DFT results

In the lab, Mg2PN3 (Cmc21) shows a = 9.705 Å (powder X-ray diffraction, on the paper's own axes). HSE06 gives Mg2PN3 (Cmc21) a cell length a of 9.701 Å, a cell length b of 5.641 Å, a lattice constant c of 4.693 Å, a mass density of 3.145 g cm⁻³, an average nearest-neighbor distance of 1.774 Å and a minimum distance from N to its nearest neighbors of 1.611 Å.
rev-vdW-DF2 predicts that Sn4Ta4TeSe3 (#107) (under biaxial strain of +1% in the (001) plane) has a mean density of states in a window of roughly ±0.4 eV centred on EF of 0.407 states/eV per atom.
DD-PBE0 predicts that YBiC3N6 (Cm) has an optical transition energy (median) of 6.779 eV.
PBEsol predicts that double perovskite Ba2ZnMoO6 (remark: doubtful: two programs disagree under PBEsol) has a hole conductivity effective mass (directional harmonic mean) of 0.835 m_e.
r2SCAN gives V4FeO4 (#87) a mass density of 5.792 g cm⁻³, an average nearest-neighbor distance of 2.048 Å, a cell length a of 8.205 Å, a lattice constant c of 2.756 Å and a mean distance between the oxygen site and the 6 closest atoms of 2.145 Å.
HSE06 gives HfW3N2 (#99) a mean density of states in a window of roughly ±0.2 eV centred on EF of 0.239 states/eV per atom, a Hill shear modulus of 179.3 GPa, an E_VRH of 455.0 GPa, a single-crystal elastic constant C11 of 572.2 GPa, a single-crystal elastic constant C12 of 238.0 GPa and a single-crystal elastic constant C13 of 191.2 GPa.
HSE06 predicts that MgAuF5 (#2) has an average volume per atom of 14.3 Å³/atom.
PBEsol gives Rh4Sb4SeS3 (#146) (remark: doubtful) an average electron effective mass of 1.31 m_e.
In experiments on unstrained BaSi2 (Pnma), the band gap is 1.24 eV (diffuse reflectance). GW (G0W0 from r2SCAN) predicts that orthorhombic BaSi2 (Pnma) (+3.6% biaxial strain in the (100) plane) has a calculated energy band gap of 1.46 eV.
rev-vdW-DF2 predicts that Ba2BiTaO6 (#12) (under uniaxial strain of +2% in the [100] direction) has an energy relative to the unstrained structure of 3.457 meV/atom and a uniaxial stress (tension positive) of 3.205 GPa.
PBEsol predicts that Rh3GaGe2 (#191) has an average volume per atom of 16.3 Å³/atom.
r2SCAN gives MnPt2Al (#65) (under biaxial strain of +3% in the (010) plane) (remark: not the ground state) a half-trace of the in-plane stress tensor (compression negative) of 3.492 GPa.
r2SCAN predicts that NiZrGeAs (#129) has a magnetization M of 0.09 Bohr magnetons per atom.
LDA predicts that BaRhSi (#198) (-3% (110) biaxial strain, out-of-plane dimension fixed) has a mean density of states in a window of roughly ±0.4 eV centred on EF of 0.699 states/eV per atom.
In experiments on MgGa2 (phase not stated), the formation enthalpy is -0.09575 eV/atom (derived from measured fusion and liquid mixing enthalpies, fusion and mixing calorimetry). r2SCAN predicts that MgGa2 (I4/mmm) has a formation energy per atom of -0.03 eV/atom.
PBEsol predicts that HfWV2Si4 (#25) has a bulk modulus of 178 GPa.
HSE06+BSE gives CuAlW2O8 (P-3m1) a binding energy Eb of the lowest-energy direct exciton of 1.764 eV, an excitation energy of the lowest-lying bright excitonic state of 2.954 eV and an absorption edge at α = 10 μm⁻¹ of 2.930 eV.
r2SCAN predicts that Ti4ZnRh (P4/nmm) (-0.75% uniaxial strain along [110]) has a mean density of states in a window of roughly ±0.4 eV centred on EF of 0.641 states/eV per atom, an energy relative to the unstrained structure of 0.545 meV/atom and a uniaxial stress (tension positive) of -1.143 GPa.
PET-OMat-S (machine-learned potential) predicts that Rh3CuAl4 (#47) (remark: without LO-TO splitting) has a highest optical phonon frequency at Γ of 335 1/cm.
r2SCAN predicts that Mg2Ag3PdAl4 (#1) (under uniaxial strain of +0.8% in the [100] direction) has a cell length a of 5.333 Å, a cell length b of 5.294 Å, a lattice constant c of 6.946 Å, a mass density of 5.707 g cm⁻³, an average nearest-neighbor distance of 2.655 Å and a minimum distance from Pd to its nearest neighbors of 2.514 Å.
HSEsol gives CoNi2In3 (#164) a mean density of states in a window of roughly ±0.2 eV centred on EF of 0.237 states/eV per atom, a spin polarization P close to the Fermi level of -10.75 % and a largest on-site spin moment of 1.821 μB.
PBE predicts that LaCo3PtC (#191) has a cell length a of 5.198 Å and a lattice constant c of 6.921 Å.
GAM gives Mo4CrSi3 (#140) (remark: doubtful: it includes the strain energy of another functional's geometry) a formation energy per atom of -0.83 eV/atom.
LDA predicts that Cs2GeCl5Br (#107) (remark: doubtful: it includes the strain energy of another functional's geometry) has a formation energy per atom of -1.82 eV/atom.